Calculations on rhombohedral Y3SeS2F3 [#155] with HSE yield a volume of 17 Å³ per atom.
Calculations on monoclinic Al2Li2SSe3 [#5] with LDA (remark: doubtful: it includes the strain energy of another functional's geometry) yield a formation energy of -1.1 eV per atom.
With GGA-PBEsol, we obtain for rhombohedral Co4Ir [#166] a density of states within about 0.2 eV of the Fermi level of 1.309 states/eV per atom, a spin polarisation near the Fermi level of -34.06 %, a shear modulus (Hill average) of 129.6 GPa, a Young's modulus (Hill average) of 330.9 GPa, an elastic constant C11 of 472.0 GPa and an elastic constant C12 of 167.4 GPa.
Calculations on rhombohedral Ga2InBP4 [#160] (on the lattice of InGa2BAs4) with HSE yield a theoretical band gap of 0.7 eV.
With r2SCAN+rVV10, we obtain for orthorhombic NiCoB2 [#38] (at 12 GPa) a volume of 7 Å³ per atom.
Calculations on Sc2S3 [C2/m] (-0.75% uniaxial strain along [010]) with GGA-PBEsol yield a lowest optical phonon at the zone centre (negative if imaginary) of 81.14 cm⁻¹.
With r2SCAN+D3(BJ)-ATM, we obtain for rhombohedral AgMgCl3 [#148] (+1.5% biaxial strain in the (0001) plane) (remark: without LO-TO splitting) a highest zone-center phonon frequency of 286 cm⁻¹.
Calculations on tetragonal AgCsH2I4 [#97] (on the lattice of CsKH2I4) with r²SCAN yield a lowest optical phonon at the zone centre (negative if imaginary) of -69.42 cm⁻¹, a mean electronic relative permittivity of 3.951 and a long-wavelength refractive index (mean over directions) of 1.988.
Calculations on tetragonal GaMg2NaO4 [#121] with optPBE-vdW yield a volume of 13 Å³ per atom.
Calculations on rhombohedral AuFeF6 [#148] (+1.6% biaxial strain in the (10-10) plane) with PBEsol+SOC yield a largest spin moment on one atom of 3.726 μB and a largest orbital moment on one atom, in size of 0.347 μB.
With r²SCAN, we obtain for hexagonal barium nickelate [#186] (-3% uniaxial strain along [11-20]) (remark: doubtful; without LO-TO splitting) a highest zone-center phonon frequency of 652 cm⁻¹.
With PET-OMat-S (machine-learned potential), we obtain for cubic CdScLaMg [#216] (remark: without LO-TO splitting) a highest zone-center phonon frequency of 200 cm⁻¹.
Calculations on cubic Ru3Mo [#221] with SevenNet-0 (machine-learned potential) yield a highest zone-centre vibration of the computed cell of 225.6 cm⁻¹.
Calculations on Cs3F2Br [P-3m1] with SevenNet-0+D3(BJ) (machine-learned potential) yield an elastic constant C44 of 10.66 GPa, a Poisson's ratio (Hill average) of 0.279, a longitudinal speed of sound in a polycrystal of 2.622 km/s, a transverse speed of sound in a polycrystal of 1.452 km/s and an elastic Debye temperature of 149.8 K.
Calculations on tetragonal ZnLa3N3 [#123] with BEEF-vdW yield a volume of 19 Å³ per atom.
With SevenNet-0 (machine-learned potential), we obtain for orthorhombic Cu3Au3Ti2ZrHf3 [#35] a highest zone-centre vibration of the computed cell of 204.2 cm⁻¹ and an energy of mixing from HfTiAuCu and HfZrAuCu in the P4mm structure of 6.394 meV/atom.
With GGA-PBEsol, we obtain for rhombohedral YLiOSe [#160] a formation energy of -2.2 eV per atom.
Calculations on SrMgZn2Al2 [P-3m1] with MACE-MPA-0 (machine-learned potential) yield a bulk modulus of 49 GPa.
With GGA-PBEsol, we obtain for Mo2Mn3Si [R-3m] a transverse speed of sound in a polycrystal of 3.761 km/s and an elastic Debye temperature of 542.0 K.
With WC, we obtain for chalcopyrite magnesium silicon nitride (at 10 GPa) a volume of 10 Å³ per atom.
Calculations on ZnTiIrGa [F-43m] (on the lattice of MgTiIrGa) with HSE yield a theoretical band gap of 0.6 eV.
Calculations on cubic PdHfGe [#216] with AM05 yield a static dielectric constant of 22.
Calculations on fluorite-type magnesium fluoride with GW (G0W0@r2SCAN) yield a theoretical band gap of 10.8 eV. When MgF2 (P42/mnm) is measured, the band gap is 12.4 eV (reflectance).
Calculations on hexagonal CoGeN2 [#194] with WC yield a density of states within about 0.2 eV of the Fermi level of 0.796 states/eV per atom.
With SCAN+rVV10, we obtain for fergusonite YNbO4 [C2/c] a volume of 12 Å³ per atom. Measurements on it find a volume of 12.36 Å³/atom (diffraction).
Calculations on Ni3In [P63/mmc] (-2.4% uniaxial strain along [1-100], other dimensions held) with r²SCAN yield a density of states within about 0.2 eV of the Fermi level of 0.848 states/eV per atom, a spin polarisation near the Fermi level of -62.20 %, a largest spin moment on one atom of 0.336 μB, an energy relative to the unstrained cell of 6.024 meV/atom and a uniaxial stress, positive in tension of -6.577 GPa.
With GGA-PBEsol, we obtain for CsKPdO2 [C2/m] a mean electron effective mass of 1.56 electron masses.
With MACE-MPA-0 (machine-learned potential), we obtain for RbAu2PS4 [I222] (remark: without LO-TO splitting) a highest zone-center phonon frequency of 471 cm⁻¹.
Calculations on tetragonal Ni2LaSrN2 [#115] with GGA-PBEsol yield a density of states within about 0.2 eV of the Fermi level of 0.550 states/eV per atom, a spin polarisation near the Fermi level of 5.36 %, a shear modulus (Hill average) of 49.08 GPa, a Young's modulus (Hill average) of 129.2 GPa, an elastic constant C11 of 248.9 GPa and an elastic constant C12 of 70.17 GPa.
Calculations on rhombohedral TiHf2N2 [#166] (+3.38% shear strain between [0001] and [1-100]) with PBEsol+DMFT yield a largest lasting moment of a d shell in the paramagnet of 0.069 μB, a largest instantaneous moment of a d shell of 1.406 μB and a mass enhancement of the quasiparticles of 1.052.
With r²SCAN, we obtain for monoclinic Al6WNbNi4 [#12] a volume of 13 Å³ per atom.
Calculations on tetragonal Ag2Cs3Cl2Br3 [#139] (-1% uniaxial strain along [110]) with r2SCAN+SOC yield an energy relative to the unstrained cell of 0.399 meV/atom and a uniaxial stress, positive in tension of -0.348 GPa.